DFT results

* Cu3CdO4 (R-3m): SevenNet-0 (machine-learned potential) V/N 10.5 Å^3/atom
* CuMg5 (P4/mmm, no. 123): SevenNet-0 (machine-learned potential) lowest ω_opt(Γ) (< 0 if imaginary) 71.89 cm⁻¹
* K2ZrTaS6 (Fm-3m, no. 225): DFT-LDA E_f -1.25 eV/atom
* ordered Cs1.5Rb0.5Se (Fmmm, no. 69): DFT (PBEsol) E_f -1.08 eV/atom
* C3H9In (P4_2/n, no. 86), at 1.5 GPa: DFT-LDA V/N 8.2 Å^3/atom [measured: C3H9In (P42/n) at ambient pressure: volume = 10.27 Å³/atom (100 K, diffraction)]
* TiWMo2Si2Ge6 (Imm2, no. 44): r2SCAN meta-GGA density of states N(E) averaged over approximately E_F ± 0.4 eV 0.305 states/eV per atom
* CdZn2HgS4 (I-4), on the lattice of CdZn2HgSe4: sX-LDA computed energy gap 1.33 eV
* Y4BSeS2 (Imma), Imma order with 46% unlike pairs: r2SCAN+SOC computed energy gap 0.00 eV
* 8H-ZnS, +2.4% biaxial strain in the (11-20) plane, other dimensions held: DFT (PBEsol) electron effective mass 0.16 mₑ [measured: unstrained ZnS (F-43m): electron mass = 0.2 m_e (infrared cyclotron resonance in pulsed fields)]
* TiAlO3 (Pnma, no. 62), +3% biaxial strain in the (001) plane: PET-OMat-S (machine-learned potential) V/N 9.7 Å^3/atom
* Sn8TeO7 (Cm, no. 8): rev-vdW-DF2 hole eff. mass (directional harmonic avg.) 0.867 mₑ
* Na2TlNbO4 (I-42m, no. 121), -1% biaxial strain in the (110) plane: DD-RSH-CAM computed minimum direct band gap 5.850 eV
* Co2Pt (Cmcm, no. 63), -2.4% uniaxial strain along [100]: DFT (PBEsol) lattice parameter a 7.666 angstrom, b lattice parameter 4.502 angstrom, length of lattice vector c 4.175 angstrom, density 14.43 g/cc, avg. NN distance r_NN 2.521 angstrom, minimum first-shell coordination distance d_min of Co 2.521 angstrom
* In3S4 (C2/m, no. 12): RPA@r2SCAN E_f -0.71 eV/atom
* AgInSe2 (R3m, no. 160), Pm order with 50% unlike pairs: r2SCAN meta-GGA (remark: doubtful: it includes the strain energy of another functional's geometry) energy relative to the ordered R3m structure 0.022 meV/atom
* Sc2Cu2In (P4/mbm, no. 127): DFT (PBEsol) reflectivity R(λ = 589 nm) 54.08 %, 589 nm refractive index 3.045, k (589 nm) 3.188, 193 nm refractive index 1.419, k (193 nm) 2.061
* ScV2 (P6/mmm, no. 191), +1% biaxial strain in the (0001) plane: DFT (PBEsol) density of states N(E) averaged over approximately E_F ± 0.2 eV 1.066 states/eV per atom, mean magnitude of the group velocity on the Fermi surface 2.637 10⁵ m/s, strain energy 2.260 meV/atom, ⟨σ_∥⟩ (tension positive) 2.422 GPa
* Sr2MgBr6 (C2/m, no. 12): rev-vdW-DF2 V/N 29.4 Å^3/atom
* Rb2LiAgBr2Cl2 (Pmm2): DFT (PBEsol) lowest ω_opt(Γ) (< 0 if imaginary) 31.48 cm⁻¹, E_onset (α = 10 μm⁻¹) 4.197 eV, reflectivity R(λ = 589 nm) 9.603 %, 589 nm refractive index 1.898, k (589 nm) 0.000, 193 nm refractive index 2.334
* NiAlCl6 (C2/m, no. 12), +3% biaxial strain in the (100) plane: DFT-LDA net magnetic moment μ 0.12 μB/atom
* In2Se3S2 (Cm, no. 8): DFT (PBEsol) lowest ω_opt(Γ) (< 0 if imaginary) 50.74 cm⁻¹, mean high-frequency relative permittivity 9.918, isotropically averaged refractive index n(λ → ∞) 3.149
* BaGd2Se3 (P-3m1): HSE06 hybrid DFT (remark: not the ground state) density of states N(E) averaged over approximately E_F ± 0.2 eV 0.338 states/eV per atom, spin polarization around the Fermi energy 11.43 %, maximum atom-resolved spin moment 6.960 μB
* La2Ni4P3 (I-4m2, no. 119): r2SCAN meta-GGA (remark: without LO-TO splitting) highest optical phonon frequency at Γ 374 cm⁻¹
* Mn2Fe3Ga4 (P-3m1, no. 164), at 12 GPa: HSE06 hybrid DFT net magnetic moment μ 1.67 μB/atom